DFT results

Lu₄C₃ (lutetium carbide) (I-43d) (using the Sc₄C₃ cell parameters) was studied in PBEsol, where its lowest ω_opt(Γ) (< 0 if imaginary) equals 89.95 cm-1.

K₂Rb₂SeSO₆ (P3m1) was studied in r2SCAN, where its static dielectric constant equals 7.4.

the Ru-Au compound RuAu₃ (Cmmm) was studied in r2SCAN, where its average volume per atom equals 16.5 Å^3/atom.

Within HSE12, TiHf₂Nb₃C₃ (titanium hafnium niobium carbide) (R3) is found to have an average volume per atom of 14.4 Å^3/atom.

half-Heusler TaPtGa was studied in TASK, where its calculated electronic band gap equals 1.46 eV.

trirutile zinc tantalate (-3% axial strain in the [001] direction) was studied in PBEsol (remark: without LO-TO splitting), where its top zone-centre optical mode equals 877 cm-1.

ordered Ba₀.₅Ca₀.₅NiSi (P4mm) was studied in HSE06, where its lowest ω_opt(Γ) (< 0 if imaginary) equals 82.58 cm-1.

YIn₃GaN₅ (yttrium indium gallium nitride) (R3m) was studied in AM05, where its average electron effective mass equals 0.08 mₑ.

Within evGW0@PBEsol, Hg₂Zn₄S₃Se₃ (P3m1) is found to have a calculated electronic band gap of 1.29 eV.

Within LDA, the Sc-Pd-Ni-In compound ScPdNiIn (F-43m) is found to have a ΔHf of -0.67 eV/atom.

Within vdW-DF2, the Mg-Ru-Al compound Mg₂RuAl (P6₃/mmc) is found to have an electronic density of states near the Fermi level (within about 0.2 eV) of 0.495 states/eV per atom.

ScCdPd4 (F-43m) was studied in PBEsol+DMFT, where its largest paramagnetic-state d-shell local moment at long times equals 0.026 μB, its maximum short-time (τ = 0) d-shell moment equals 0.644 μB and its effective mass enhancement equals 1.046.

LiO₂Cl (Cmcm) (under 2 GPa) was studied in rVV10, where its average volume per atom equals 12.9 Å^3/atom. Experimentally, LiO2Cl (P42/ncm) at ambient pressure has a volume of 14.35 Å³/atom (293 K, diffraction).

BaHBrCl (Pm) (biaxial ε∥ = -0.5%, (001) plane) was studied in PBEsol (remark: doubtful: the cell may not be fully relaxed), where its average volume per atom equals 25.8 Å^3/atom.

the Ti-Nb-Ga-Al compound TiNbGaAl (Pmmm) (biaxial ε∥ = +1%, (100) plane) was studied in r2SCAN+SOC, where its average volume per atom equals 16.1 Å^3/atom.

BaAl₂Se₂Te₂ (Cccm) (-2% axial strain in the [100] direction) was studied in PBEsol, where its calculated electronic band gap equals 2.07 eV.

Within r2SCAN+D3(BJ)-ATM, the Zr-Ti-Cu-Cd compound ZrTi₂CuCd₂ (I4/mmm) (using the ZrTi₂CuIn₂ cell parameters) is found to have an electronic density of states near the Fermi level (within about 0.4 eV) of 0.759 states/eV per atom, a spin polarisation in the vicinity of the Fermi level of 13.19 % and a max. atomic spin moment ms of 1.130 μB.

Within r2SCAN, Co4HfNbSi4 (Cmmm) (+2.4% uniaxial strain along [100], other dimensions held) is found to have a nearest-neighbor distance averaged over all atoms of 2.344 Å, a shortest Si nearest-neighbour distance of 2.221 Å and a first-shell Si bond distance (max.) of 2.340 Å.

CoZnSb (cobalt zinc antimonide) (F-43m) was studied in HSE06, where its ΔHf equals 0.10 eV/atom.

Within HSE06, the Zr-Pt-Cu-Sn compound ZrPtCuSn (F-43m) (remark: without LO-TO splitting) is found to have a top zone-centre optical mode of 169 cm-1.

Within MACE-MPA-0 (machine-learned potential), ordered Ba₃Mg₀.₅Zn₀.₅O₄ (R32) is found to have a Voigt–Reuss–Hill shear modulus of 31.51 GPa, a Hill-averaged Young's modulus of 81.76 GPa, a highest zone-center phonon frequency of the computed cell of 615.4 cm-1, a ΔE_mix vs. R-3c Ba₃ZnO₄ and R-3c Ba₃MgO₄ of 0.710 meV/atom, a νH of 0.297 and a longitudinal sound velocity vl (polycrystalline) of 4.444 km/s.

LiZnPSe4 (I-4) (on the lattice of LiZnPS4) was studied in r2SCAN0, where its calculated Eg (direct) equals 3.752 eV.

BaAg₂S₂ (barium silver sulfide) (I4/mmm) was studied in LDA, where its calculated electronic band gap equals 0.80 eV.

InGa3N3Sb (P3m1) was studied in r2SCAN+SOC, where its ΔHf equals -0.14 eV/atom.

MgSe₂ (magnesium selenide) (R-3m) (biaxial ε∥ = +3.6%, (0001) plane) was studied in r2SCAN (remark: without LO-TO splitting), where its top zone-centre optical mode equals 281 cm-1.

Within PBEsol, Sr₃S₂Se (P-3m1) is found to have a bulk modulus B of 50 GPa.

Within PBEsol, AlIn₃N₂PAs (Pm) is found to have an average volume per atom of 19.0 Å^3/atom.

the Ca-Lu-Zn compound CaLuZn₄ (F-43m) was studied in PET-OMat-S (machine-learned potential) (remark: without LO-TO splitting), where its top zone-centre optical mode equals 202 cm-1.

Cs₄TlBr₅ (cesium thallium bromide) (I4) (biaxial ε∥ = -0.5%, (001) plane) was studied in r2SCAN, where its lattice parameter along the a axis equals 11.28 Å, its unit cell dimension c equals 7.264 Å, its mass per unit volume equals 4.077 g/cm3, its nearest-neighbor distance averaged over all atoms equals 3.421 Å, its shortest Cs nearest-neighbour distance equals 3.567 Å and its first-shell Cs bond distance (max.) equals 3.698 Å.

CuHf₂P₃ (copper hafnium phosphide) (P-4m2) was studied in HSE06, where its average volume per atom equals 16.5 Å^3/atom.

La2O3 (P42/mcm) was studied in r2SCAN, where its highest zone-center phonon frequency of the computed cell equals 545.8 cm-1.

the Co-Pt-Pd compound CoPt₂Pd (P-1) was studied in HSE06, where its average volume per atom equals 14.6 Å^3/atom.